First-principles data

PBEsol predicts that a substitutional Pb impurity at the In site in ordered Ag3In0.5Al0.5 (space group R-3) (1 in every 4 substituted) (remark: doubtful) has a substitutional energy of 0.62 eV.
PBEsol predicts that a neutral Nb vacancy in NbTa2ZrN4 (space group P-6m2) (32 atoms/cell) has a near-Fermi-level density of states (DOS, window half-width ≈ 0.4 eV) of 0.332 states/eV per atom.
PET-OMat-S (machine-learned potential) predicts that a neutral Ru vacancy in Cs2RuCl5Br (space group I4mm) (36-atom cell, from the pure elements) has an E_f of 3.29 eV.
HSE06 predicts that the (010) face of Li3SbNi2O6 (space group C2/m) (8.9 Å thick film) has a magnetic moment of 0.33 μB per atom.
LDA predicts that BiYK2S4 (space group P2/m) has a computed widest gap in the density of states around E_F of 2.055 eV and a computed ε(lowest unoccupied) − ε(highest occupied) of 2.055 eV.
PBEsol gives RaS2 (space group C2/c) a shortest interatomic distance of 2.121 Å.
r²SCAN+rVV10 gives Ga substituting for Fe in FeIrO4 (space group I41md) (1 in 4) a near-Fermi-level density of states (DOS, window half-width ≈ 0.4 eV) of 0.402 states/eV per atom, a spin polarization P close to the Fermi level of 4.83 % and a maximum spin magnetic moment on a single atom of 3.862 Bohr magnetons.
HSE06 gives ZnLaMg (space group P-62m) a near-Fermi-level density of states (DOS, window half-width ≈ 0.2 eV) of 0.755 states/eV per atom.
r²SCAN+rVV10 predicts that the (11-20) surface of AuCoO2 (space group R-3m) (7.2 Å film) has a magnetic moment of 0.40 μB per atom.
PBE0@PBE predicts that a two-dimensional crystal of SnSSe (space group P63mc) (1-layer) has a computed energy gap of 2.41 eV. Measurements on SnSSe (alloy, P-3m1) find a band gap of 1.59 eV (nanostructure, diffuse reflectance).
HSE06 gives a substitutional Sn impurity at the C site (site 3 of 3) in moissanite-6H (SiC) (1 in every 24 substituted) (remark: doubtful: it includes the strain energy of another functional's geometry) a substitutional energy of 9.25 eV.
r²SCAN+SOC predicts that neutral interstitial Zr in SnZr4S8 (space group R-3m) (relative to the pure elements, supercell of 26 atoms) (remark: doubtful: it includes the strain energy of another functional's geometry) has an E_f of -0.78 eV.
HSEsol predicts that a (001) film of PtCu4 (about 7 Å thick, with Co for the outermost Cu) has a vacuum work function of 4.60 eV.
r2SCAN predicts that a sheet of ZrV2Te6 (space group C2/m) (2 layers) (remark: doubtful: the cells may differ in a second way, such as a distortion that only some of them made, so their differences needn't come from the stated change) has a near-Fermi-level density of states (DOS, window half-width ≈ 0.2 eV) of 0.502 states/eV per atom, a spin polarization P close to the Fermi level of 59.37 % and a maximum spin magnetic moment on a single atom of 1.777 Bohr magnetons.
PBEsol predicts that ordered V2Mo0.5W0.5Ni (space group Cmmm) has a volume per atom of 13.0 Å³ per atom.
r²SCAN+D3(BJ) gives neutral Sb on the S site (next to 1 H) in HSbS2 (space group P-1) (32 atoms/cell) (remark: doubtful) a net spin magnetic moment per cell of 0.333 Bohr magnetons and a maximum spin magnetic moment on a single atom of 0.063 Bohr magnetons.